Calculated properties

HSE06@PBE run on SnGeSeTe (space group Pm), sheet, 1 layer (remark: doubtful) finished: ionization potential = 4.13 eV
SevenNet-0 (machine-learned potential) run on Zn2InAl3O8 (space group P1), N substituting for O (site 1 of 8), 1 in 16 finished: substitution energy = 4.49 eV
PBE run on Sn3PtTe8(10-10) surface (space group #164), 7.4 Å film finished: density of states within about 0.2 eV of the Fermi level = 0.377 states/eV per atom
PBE run on HfTaSi2(11-20) surface (space group #166), 7.3 Å film (remark: doubtful: it includes the strain energy of another functional's geometry) finished: surface energy = 1.79 J/m²
r²SCAN run on TaRe (space group #65) finished: density of states within about 0.4 eV of the Fermi level = 0.478 states/eV per atom
r2SCAN+rVV10 run on Ni3Pb2S2 (space group R-3m), In substituting for Pb (8-fold site), 1 in 8 (remark: doubtful: it includes the strain energy of another functional's geometry) finished: substitution energy = -0.34 eV
PBE0@PBE run on AlBAs2 (space group R3m), (11-20) surface, 5.5 Å film finished: computed band gap = 1.60 eV
PBE run on SnO2 (space group #152) finished: volume = 18.3 Å³ per atom [experiment: SnO2 (P42/mnm): volume = 11.92 Å³/atom (diffraction)]
PBE run on ordered W0.5Mo0.5SSe (space group #156), substitutional Br on the S site (next to 3 Mo), 1 in 8 (remark: doubtful: it includes the strain energy of another functional's geometry) finished: substitution energy = 1.43 eV
PBE run on FePtNi2(11-20) surface (space group #187), 6.6 Å film finished: surface energy = 1.96 J/m²
r²SCAN run on CsI (space group Fm-3m), (001) surface, 3.8 Å film (remark: doubtful: it includes the strain energy of another functional's geometry) finished: surface energy = 0.09 J/m²
PBEsol run on Ba3GaN3, thin (0001)-oriented layer, about 8 Å thick (on the ordered crystal's own axes), with In for the outermost Ga finished: mean distance to the nearest neighbour = 2.323 Å, height between the outermost atoms = 6.027 Å, distance from a replaced site to the nearest atom of the rest of the film = 2.115 Å